Task: estimate the PBE result for CN₄Ti₄V in Immm (-0.8% biaxial strain parallel to (001)).
Answer: N(E) within ~0.2 eV of EF 0.460 states/eV per atom

Q: What does PBE give for 2H-CuGaO₂ (+0.8% biaxial strain parallel to (0001))?
A: The cell length a is 3.046 angstrom, the lattice constant c is 11.53 angstrom, the mass density is 5.925 g cm⁻³, the average distance from each atom to its closest neighbor is 1.911 angstrom, the smallest first-neighbour distance of gallium is 2.028 angstrom and the first-shell Ga bond distance (max.) is 2.028 angstrom.
In experiments on unstrained CuGaO2 (R-3m), the density is 6.034 g/cm³ (X-ray).

Task: estimate the non-SCC DFTB (tight binding) result for quartz (O₂Si) in P3₂21 (-2% biaxial strain parallel to (0001)).
Answer: E_strain 2.419 meV atom⁻¹ and mean in-plane stress (negative in compression) -1.655 GPa

Q: What does r2SCAN give for Fe₂MnNi₉ in P3̄m1 (+1.5% (0001) biaxial strain, out-of-plane dimension fixed)?
A: The N(E) within ~0.4 eV of EF is 0.555 states/eV per atom, the spin polarisation near the Fermi level is -45.94 % and the largest on-site spin moment is 3.647 Bohr magnetons.

Q: What does PBE+U give for CuK₃MnO₄ in Cmcm?
A: The cell length a is 6.279 angstrom, the lattice parameter b is 9.296 angstrom and the lattice constant c is 11.06 angstrom.

Task: estimate the r2SCAN result for InGaN2 in P3m1 (at 4 GPa).
Answer: volume per atom 13.2 Å³ per atom

Q: What does HSE06@PBE give for GaInO₃ in R32?
A: The theoretical min. direct gap is 3.116 eV.
In the lab, GaInO3 (β-Ga2O3 type, C2/m) shows a band gap of 3.3 eV (approximate).

Task: estimate the PBEsol result for Al5BN6 in R3.
Answer: cell length a 5.244 angstrom, lattice constant c 14.52 angstrom, mass density 3.310 g cm⁻³, average distance from each atom to its closest neighbor 1.760 angstrom, smallest first-neighbour distance of aluminum 1.828 angstrom and first-shell Al bond distance (max.) 1.941 angstrom

Q: What does PBE give for Si₄TaTi₃ in Pmmm (-1% axial strain in the [001] direction)?
A: The N(E) within ~0.2 eV of EF is 0.593 states/eV per atom.

Task: estimate the PBE result for TaSbO5 in I4mm (at 20 GPa).
Answer: volume per atom 15.9 Å³ per atom

Q: What does PBEsol give for Al₂As₃Sc in P6̄m2?
A: The N(E) within ~0.2 eV of EF is 0.236 states/eV per atom.

Task: estimate the PBEsol result for KInOSe in Pmm2 (-2.4% uniaxial strain along [100]).
Answer: N(E) within ~0.2 eV of EF 0.171 states/eV per atom, avg. Fermi velocity vF 3.369 10⁵ m/s, E_strain 3.789 meV atom⁻¹ and axial stress under uniaxial loading (tensile positive) -1.857 GPa

Task: estimate the PBE result for Hg₂La in P6/mmm.
Answer: lowest ω_opt(Γ) (< 0 if imaginary) 41.75 cm^-1

Q: What does HSE06@PBE give for MoSeTe in R3m (-1% biaxial strain parallel to (0001))?
A: The theoretical min. direct gap is 1.778 eV.

Task: estimate the r2SCAN result for CsCu4Se3 in P4/mmm.
Answer: N(EF) 0.360 states/eV per atom

Q: What does PBE+D3(BJ) give for ordered GaTe₀.₁₂₅Se₀.₈₇₅ in P3m1?
A: The cell length a is 3.813 angstrom, the lattice constant c is 31.99 angstrom, the mass density is 5.104 g cm⁻³, the average distance from each atom to its closest neighbor is 2.473 angstrom, the smallest first-neighbour distance of tellurium is 2.610 angstrom and the first-shell Te bond distance (max.) is 2.610 angstrom.

Task: estimate the PBEsol result for a 2D sheet of OZn (keeping the NiO lattice).
Answer: electron affinity (EA) 2.83 eV

Q: What does r2SCAN give for D022 Al₃Ta?
A: The volume per atom is 15.6 Å³ per atom.
As measured, it has a volume of 15.75 Å³/atom (293 K, diffraction).

Task: estimate the optB88-vdW result for Pt2SSe3 in C2/m (remark: doubtful: it relaxed to a cell whose proportions differ from the given one's by over 8%).
Answer: N(E) within ~0.4 eV of EF 0.175 states/eV per atom and E − E(Pm ordering) -0.528 meV atom⁻¹

Q: What does GFN1-xTB (tight binding) give for ordered Al₀.₅Ga₁.₅O₃ in R3 (+1% biaxial strain parallel to (0001))?
A: The E_strain is 1.921 meV atom⁻¹ and the mean in-plane stress (negative in compression) is 2.923 GPa.

Task: estimate the GLLB-SC result for GeLi₂S₄Sr in I4̄2m (+0.8% biaxial strain parallel to (001)).
Answer: directional harmonic mean hole mass ⟨1/mh*⟩⁻¹ 0.819 m0

Q: What does SCAN give for MnS₂ in Fd3̄m (+1.5% axial strain in the [111] direction)?
A: The theoretical energy band gap is 0.00 eV.
As measured, unstrained MnS2 (Pa-3) has a band gap of 2.0 eV (approximate value quoted from Zhou et al.).

Task: estimate the r²SCAN+rVV10 result for ordered W₀.₅Mo₀.₅Te₂ in P6̄m2.
Answer: volume per atom 25.7 Å³ per atom

Q: What does r2SCAN give for ZrNF in F-43m?
A: The compression modulus is 218 GPa.

Task: estimate the HSE06@PBE result for GaAl2B2N5 in Cm.
Answer: theoretical energy band gap 4.32 eV

Q: What does PBEsol give for ordered Zr₀.₇₅Ti₀.₂₅N in Pm3̄m?
A: The mass density is 6.941 g cm⁻³, the average distance from each atom to its closest neighbor is 2.243 angstrom, the cell length a is 4.487 angstrom and the avg. NN distance at the Ti site (6 neighbors) is 2.243 angstrom.

Q: What does revPBE give for Al₂GaO₆Sc in R3?
A: The volume per atom is 10.1 Å³ per atom.

Q: What does MACE-MPA-0+D3(BJ) (machine-learned potential) give for AlGa₂O₆Sc in R3?
A: The lowest ω_opt(Γ) (< 0 if imaginary) is 184.5 cm^-1.

Task: estimate the r2SCAN result for Ir₇Pt in Cmmm.
Answer: first-shell Pt bond distance (max.) 2.740 angstrom

Task: estimate the PBEsol result for InAl3N4 in P3m1 (-1% biaxial strain in the (0001) plane).
Answer: volume per atom 11.5 Å³ per atom

Task: estimate the HSE06@PBE result for ordered AlSb₀.₂₅As₀.₇₅ in P4̄3m (+0.75% biaxial strain parallel to (001)).
Answer: theoretical min. direct gap 1.283 eV

Q: What does r2SCAN give for rock-salt CHf (remark: doubtful: it includes the strain energy of another functional's geometry)?
A: The formation energy from the elements is -1.18 eV/atom.
In experiments on it, the formation enthalpy is -226 kJ/mol (298 K).